{"compound": "silver bifluoride (AgHF2)", "space_group": "R-3m, no. 166", "system": "on the lattice of NaHF2", "method": "r2SCANh", "calculated smallest direct gap [eV]": 2.688}
{"compound": "cesium rubidium manganese oxide CsRbMnO2", "space_group": "P2_12_12_1, no. 19", "method": "PBE+U", "net moment [μB/atom]": 0.00}
{"compound": "lanthanum scandium nitride La2Sc3N5", "space_group": "Immm, no. 71", "method": "PET-OMAD-S (machine-learned potential)", "remark": "without LO-TO splitting", "top optical phonon [cm-1]": 586}
{"compound": "ordered Mg0.5Zn0.5O", "space_group": "R-3m, no. 166", "system": "R-3m order with 12% unlike pairs", "method": "MACE-MPA-0+D3(BJ) (machine-learned potential)", "volume [Å³/atom]": 9.7}
{"compound": "cobalt nickel boride CoNiB", "space_group": "Fmmm, no. 69", "system": "at 16 GPa", "method": "SCAN", "remark": "doubtful", "volume [Å³/atom]": 8.1}
{"compound": "tungsten molybdenum chromium nitride W2MoCrN4", "space_group": "P-3m1, no. 164", "method": "WC", "remark": "doubtful: it includes the strain energy of another functional's geometry", "energy of formation [eV/atom]": -0.55}
{"compound": "VNb2CN2", "space_group": "Immm, no. 71", "method": "MACE-MPA-0 (machine-learned potential)", "bulk modulus [GPa]": 246}
{"compound": "cadmium tin arsenide (CdSnAs2)", "space_group": "P-4m2, no. 115", "method": "PET-OMat-S (machine-learned potential)", "shear modulus (Hill average) [GPa]": 18.44, "Young's modulus (Hill average) [GPa]": 48.48, "energy relative to the I-42d structure [meV/atom]": 14.78, "Poisson's ratio (Hill average)": 0.314, "longitudinal speed of sound in a polycrystal [km/s]": 3.568, "transverse speed of sound in a polycrystal [km/s]": 1.857, "lab value": "CdSnAs2 (I-42d): Young's modulus 75.3 GPa, transverse speed of sound 2.06 km/s"}
{"compound": "Ge2SSe", "space_group": "Pmn21", "system": "-1% uniaxial strain along [100]", "method": "rev-vdW-DF2", "energy relative to the unstrained cell [meV/atom]": 0.211, "uniaxial stress, positive in tension [GPa]": -0.449}
{"compound": "ZrAs2", "space_group": "Pnma", "method": "rSCAN", "density of states within about 0.4 eV of the Fermi level [states/eV per atom]": 0.163}
{"compound": "BeLa3PS4", "space_group": "P-43m, no. 215", "system": "+3.6% biaxial strain in the (111) plane, other dimensions held", "method": "DFT (PBEsol)", "calculated band gap [eV]": 1.56}
{"compound": "NiAs-type nickel bismuthide", "system": "+1% uniaxial strain along [0001]", "method": "DFT-LDA", "remark": "without LO-TO splitting", "top optical phonon [cm-1]": 218}
{"compound": "Sr2RuNbO6", "space_group": "P4/mmm", "method": "SevenNet-0 (machine-learned potential)", "lowest optical phonon at the zone centre (negative if imaginary) [cm⁻¹]": -125.3}
{"compound": "intermetallic AuCo3In4", "space_group": "P3m1, no. 156", "method": "PET-OMat-S (machine-learned potential)", "volume [Å³/atom]": 18.7}
{"compound": "tungsten rhenium sulfide WReS4", "system": "nanosheet, -1% uniaxial strain along a shortest lattice vector", "method": "DFT (PBEsol)", "calculated band gap [eV]": 0.00}
{"compound": "WSi3O8", "space_group": "Cmmm, no. 65", "method": "PET-OMAD-S (machine-learned potential)", "remark": "without LO-TO splitting", "top optical phonon [cm-1]": 874}
{"compound": "Au4PbSiP4", "space_group": "Amm2, no. 38", "method": "DFT (PBE)", "energy of formation [eV/atom]": -0.04}
{"compound": "intermetallic TiMoAl6", "space_group": "P4/mmm, no. 123", "system": "+1% uniaxial strain along [001]", "method": "EAM (force field)", "remark": "doubtful: it relaxed to a cell whose proportions differ from the given one's by over 8%", "volume [Å³/atom]": 17.1}
{"compound": "barium lead arsenide Ba2PbAs2", "space_group": "Cmc2_1, no. 36", "method": "DFT (PBEsol)", "remark": "doubtful: the gap is so narrow that the bands may be inverted", "mean electron mass [m_e]": 0.37}
{"compound": "ZnPbSTe", "space_group": "R3m, no. 160", "method": "DFT (PBEsol)", "remark": "doubtful", "lattice constant c [Å]": 21.93}
{"compound": "intermetallic YPt3", "space_group": "Pm-3m, no. 221", "system": "on the lattice of ScPt3", "method": "DFT (PBEsol)", "density of states within about 0.2 eV of the Fermi level [states/eV per atom]": 0.608, "mean Fermi velocity [10⁵ m/s]": 4.452, "Drude plasma energy (mean over directions) [eV]": 5.318, "resistivity times mean free path, ρλ (mean over directions) [10⁻¹⁶ Ω m²]": 9.747}
{"compound": "strontium titanium manganese oxide Sr2TiMnO6", "space_group": "Fm-3m, no. 225", "method": "HSE06 hybrid DFT", "remark": "not the ground state", "largest spin moment on one atom [μB]": 2.839}
{"compound": "Al4N3P", "space_group": "P-6m2, no. 187", "method": "GW (G₀W₀@PBE)", "calculated band gap [eV]": 0.78}
{"compound": "ordered Mo0.5W0.5O3", "space_group": "P4mm, no. 99", "system": "+1.2% biaxial strain in the (110) plane", "method": "HSE06@PBE", "remark": "doubtful: the cells may differ in a second way, such as a distortion that only some of them made, so their differences needn't come from the stated change", "calculated band gap [eV]": 1.41}
{"compound": "bismuth antimonide Bi4Sb", "space_group": "I4/mmm, no. 139", "method": "r2SCAN meta-GGA", "remark": "doubtful: it includes the strain energy of another functional's geometry", "energy of formation [eV/atom]": 0.25}
{"compound": "4H-cadmium iodide", "method": "PBE+D3(BJ)", "static permittivity": 10.9, "lab value": "CdI2 (phase not stated): static permittivity 5.4 (along c, infrared reflectivity)"}
{"compound": "SnGa7", "space_group": "R3", "method": "DFT (PBE)", "energy of formation [eV/atom]": 0.04}
{"compound": "ordered CeSn0.5Si0.5O4", "space_group": "I-4m2, no. 119", "system": "+2% biaxial strain in the (110) plane, other dimensions held", "method": "DFT (PBE)", "energy relative to the unstrained cell [meV/atom]": 11.10, "mean in-plane stress, positive in tension [GPa]": 5.954}
{"compound": "Ba2ZrSnO6", "space_group": "P4/mmm", "system": "-3% uniaxial strain along [001]", "method": "DFT (PBEsol)", "lattice constant a [Å]": 4.205, "lattice constant c [Å]": 8.030, "density [g/cm³]": 6.791, "mean distance to the nearest neighbour [Å]": 2.218, "shortest distance from Zr to its first shell of neighbours [Å]": 2.027, "longest distance from Zr to its first shell of neighbours [Å]": 2.102}
{"compound": "In3Ga2AlN6", "space_group": "Cm", "method": "r2SCAN meta-GGA", "mean electron mass [m_e]": 0.13}
{"compound": "Sn4S3Se", "space_group": "Imm2", "method": "mBJ", "calculated smallest direct gap [eV]": 0.906, "lab value": "SnS0.75Se0.25 (alloy, orthorhombic, Pnma): smallest direct gap 1.2 eV (film, UV-Vis transmission)"}
{"compound": "titanium manganese indium antimonide Ti3Mn3InSb", "space_group": "Amm2, no. 38", "method": "optB88-vdW", "remark": "doubtful", "density of states within about 0.2 eV of the Fermi level [states/eV per atom]": 0.890, "spin polarisation near the Fermi level [%]": -14.56, "largest spin moment on one atom [μB]": 2.328}